DFT results

When orthorhombic TiPd [Pmma] (on the lattice of TiAg) is calculated with EAM (force field) (remark: without LO-TO splitting), the highest-frequency Γ mode without LO–TO splitting is 221 cm-1.

We ran PBEsol on rhombohedral CsRbPdH2 [R3m] (remark: without LO-TO splitting) and found that its highest-frequency Γ mode without LO–TO splitting is 1755 cm-1.

When monoclinic ordered Al1.5Ga0.5O3 [Pc] (+1% uniaxial strain along [010]) is calculated with PBEsol (remark: without LO-TO splitting), the highest-frequency Γ mode without LO–TO splitting is 753 cm-1.

We ran AM05 on BaSn2Te3 [P-3m1] (remark: without LO-TO splitting) and found that its highest-frequency Γ mode without LO–TO splitting is 135 cm-1.

When alpha-WSnO4 (+0.75% biaxial strain in the (100) plane) is calculated with HSE06 (remark: doubtful: the cell may not be fully relaxed; without LO-TO splitting), the highest-frequency Γ mode without LO–TO splitting is 999 cm-1. Measurements on unstrained WSnO4 (Pnna) find a highest zone-centre phonon of 778 cm⁻¹ (powder, micro-Raman spectroscopy).

We ran HSE06 on orthorhombic CsAg2I3 [Immm] (remark: without LO-TO splitting) and found that its highest-frequency Γ mode without LO–TO splitting is 113 cm-1.

We ran MACE-MPA-0 (machine-learned potential) on monoclinic NaAsTi2O6 [C2/m] (remark: without LO-TO splitting) and found that its highest-frequency Γ mode without LO–TO splitting is 760 cm-1.

We ran r²SCAN on monoclinic SrSnHgO2Br2 [Cm] (on the lattice of SrSnHgO2Cl2) (remark: without LO-TO splitting) and found that its highest-frequency Γ mode without LO–TO splitting is 549 cm-1.